First-principles data

orthorhombic ZnCoAlO4 (space group Imma); r2SCAN; V/N 9.4 Å³ per atom
CuPt-ordered Ga0.5Al0.5As; r2SCAN; V/N 22.8 Å³ per atom
monoclinic Li2MgTa2Nb2O8 (space group P2/m); r2SCAN; V/N 10.2 Å³ per atom
hexagonal ReOs3 (space group P63/mmc); r2SCAN; V/N 14.2 Å³ per atom
triclinic Bi2OF4 (space group P-1); r2SCAN+rVV10; V/N 14.4 Å³ per atom
cubic LiAlCr4O8 (space group F-43m); r2SCAN+U; V/N 9.8 Å³ per atom
tetragonal La2SbO (space group P4/nmm); r2SCAN+rVV10; V/N 25.7 Å³ per atom
rhombohedral Sc4O3N (space group R-3m), spin-paired calculation; r2SCAN; V/N 11.1 Å³ per atom
tetragonal Sc6CrS8 (space group I4/mmm); r2SCAN; V/N 18.6 Å³ per atom
rhombohedral Zr2Co2SnTe (space group R3m); r2SCAN+rVV10; V/N 18.5 Å³ per atom
orthorhombic KBiNb4O4F16 (space group Pnn2); r2SCANh; V/N 16.8 Å³ per atom
Nb5GaSn2 (space group I4/mcm); r2SCAN+rVV10; V/N 18.2 Å³ per atom; vs measured: volume = 18.13 Å³/atom (diffraction)